Calculated properties

* VSiC2 (space group P6_3mc, hexagonal): PBE calculated density 3.844 g/cc, average nearest-neighbor distance 1.918 Å, length of lattice vector a 3.116 Å, c-axis lattice parameter 10.59 Å, average V-site bond length (4 nearest neighbors) 1.967 Å
* Ta2MoOs (space group Fm-3m): PBE calculated density 16.40 g/cc, average nearest-neighbor distance 2.772 Å, length of lattice vector a 6.403 Å, average Mo-site bond length (8 nearest neighbors) 2.772 Å
* TaPtSe2Te2 (space group Pm, monoclinic): PBE+D3(BJ) calculated density 9.413 g/cc, average nearest-neighbor distance 2.631 Å, length of lattice vector a 6.131 Å, unit cell dimension b 3.680 Å, c-axis lattice parameter 6.170 Å, angle β between the conventional lattice vectors a and c 90.17 °
* Ga2YBN4 (space group Pm, monoclinic): PBEsol calculated density 5.371 g/cc, average nearest-neighbor distance 1.790 Å, length of lattice vector a 5.101 Å, unit cell dimension b 3.243 Å, c-axis lattice parameter 5.517 Å, angle β between the conventional lattice vectors a and c 90.32 °
* tetragonal PbTiO3: PBE calculated density 7.141 g/cc, average nearest-neighbor distance 1.990 Å, length of lattice vector a 3.839 Å, c-axis lattice parameter 4.782 Å, minimum nearest-neighbour distance for Pb 2.484 Å; vs measured: density = 7.72 g/cm³ (ceramic), a = 3.902, c = 4.147 Å (tetragonal)
* HfZrS4 (space group P2_1/m, monoclinic): PBE calculated density 5.404 g/cc, average nearest-neighbor distance 2.568 Å, length of lattice vector a 6.983 Å, unit cell dimension b 3.828 Å, c-axis lattice parameter 9.475 Å, angle β between the conventional lattice vectors a and c 105.1 °
* Tl2Ga2Se3Te (space group P3m1, trigonal): PBE+D3(BJ) calculated density 6.627 g/cc, average nearest-neighbor distance 2.632 Å, length of lattice vector a 4.013 Å, c-axis lattice parameter 16.40 Å, average Tl-site bond length (4 nearest neighbors) 2.751 Å
* PbSn4Te5 (space group I4/mmm): PBEsol calculated density 6.934 g/cc, average nearest-neighbor distance 3.142 Å, length of lattice vector a 4.471 Å, c-axis lattice parameter 31.62 Å, average Te-site bond length (6 nearest neighbors) 3.162 Å
* InGa2BN4 (space group P3m1, trigonal): r2SCAN calculated density 6.039 g/cc, average nearest-neighbor distance 1.822 Å, length of lattice vector a 3.137 Å, c-axis lattice parameter 10.36 Å, average In-site bond length (4 nearest neighbors) 2.074 Å
* NbV2W3 (space group Cmmm): LDA calculated density 13.98 g/cc, average nearest-neighbor distance 2.608 Å, length of lattice vector a 3.102 Å, unit cell dimension b 4.424 Å, c-axis lattice parameter 12.92 Å, average Nb-site bond length (14 nearest neighbors) 2.924 Å
* rock-salt RbCl (space group Fm-3m, cubic): PBEsol calculated density 2.867 g/cc, average nearest-neighbor distance 3.272 Å, length of lattice vector a 6.543 Å, average Rb-site bond length (6 nearest neighbors) 3.272 Å; vs measured: density = 2.76 g/cm³ (cubic, 298 K), a = 6.57 Å (NaCl structure)
* Cd3PSb (space group Cmme, orthorhombic): PBE calculated density 5.915 g/cc, average nearest-neighbor distance 2.740 Å, length of lattice vector a 8.191 Å, unit cell dimension b 9.900 Å, c-axis lattice parameter 6.785 Å, average Sb-site bond length (6 nearest neighbors) 3.030 Å
* In2PSb (space group P3m1, trigonal): PBE calculated density 5.078 g/cc, average nearest-neighbor distance 2.661 Å, length of lattice vector a 4.438 Å, c-axis lattice parameter 7.329 Å, average Sb-site bond length (4 nearest neighbors) 2.814 Å
* CSi7 (space group Amm2): r2SCAN calculated density 2.486 g/cc, average nearest-neighbor distance 2.143 Å, length of lattice vector a 3.645 Å, unit cell dimension b 7.356 Å, c-axis lattice parameter 10.39 Å, average C-site bond length (4 nearest neighbors) 2.064 Å
* TlBGaAl2As5 (space group R3m, rhombohedral): PBEsol calculated density 5.326 g/cc, average nearest-neighbor distance 2.370 Å, length of lattice vector a 3.952 Å, c-axis lattice parameter 49.34 Å, average Tl-site bond length (4 nearest neighbors) 2.604 Å
* MgCuO2 (space group R-3m, rhombohedral): PBE calculated density 5.125 g/cc, average nearest-neighbor distance 2.121 Å, length of lattice vector a 3.033 Å, c-axis lattice parameter 14.62 Å, minimum nearest-neighbour distance for Cu 2.159 Å
* Cs2ScTlCl6 (space group Fm-3m, cubic), ε_biax = +1.6% in the (001) plane: PBEsol calculated density 3.602 g/cc, average nearest-neighbor distance 2.811 Å, shortest bond length from Sc to its first coordination sphere 2.462 Å, longest Sc–X distance (X = first-shell neighbor) 2.488 Å, strain perpendicular to the (001) plane -0.475 %
* Sn3SiC4 (space group P-43m, cubic), ε_biax = +0.8% in the (001) plane: LDA calculated density 6.347 g/cc, average nearest-neighbor distance 2.009 Å, shortest bond length from Sn to its first coordination sphere 2.158 Å, longest Sn–X distance (X = first-shell neighbor) 2.160 Å, strain perpendicular to the (001) plane -0.730 %
* ScAlO3 (space group Cm, monoclinic): PBE calculated density 3.604 g/cc, average nearest-neighbor distance 1.903 Å, length of lattice vector a 11.86 Å, unit cell dimension b 3.058 Å, c-axis lattice parameter 6.372 Å, angle β between the conventional lattice vectors a and c 107.0 °; vs measured: ScAlO3 (perovskite, Pnma): density = 4.28 g/cm³
* NiAgCo2 (space group P4/mmm, tetragonal): PBE calculated density 9.347 g/cc, average nearest-neighbor distance 2.569 Å, length of lattice vector a 3.634 Å, c-axis lattice parameter 3.827 Å, average Co-site bond length (12 nearest neighbors) 2.616 Å
* Sc2GaAlO6 (space group R3, rhombohedral): PBEsol calculated density 4.600 g/cc, average nearest-neighbor distance 1.938 Å, length of lattice vector a 5.123 Å, c-axis lattice parameter 13.47 Å, average Ga-site bond length (6 nearest neighbors) 2.014 Å
* Fe2CoMn (space group P4/mmm): PBEsol (remark: doubtful) calculated density 8.956 g/cc, average nearest-neighbor distance 2.445 Å, length of lattice vector a 2.451 Å, c-axis lattice parameter 20.88 Å, average Mn-site bond length (12 nearest neighbors) 2.450 Å
* wurtzite InP (space group P63mc): PBE calculated density 4.605 g/cc, average nearest-neighbor distance 2.573 Å, length of lattice vector a 4.198 Å, c-axis lattice parameter 6.889 Å, minimum nearest-neighbour distance for In 2.573 Å; vs measured: InP (P63mc): a = 4.142, c = 6.801 Å (nanostructure, X-ray diffraction); InP (cubic -43m, F-43m): density = 4787 kg/m³
* Ru3Al (space group Fm-3m): LDA calculated density 10.29 g/cc, average nearest-neighbor distance 2.587 Å, length of lattice vector a 5.974 Å, average Ru-site bond length (8 nearest neighbors) 2.587 Å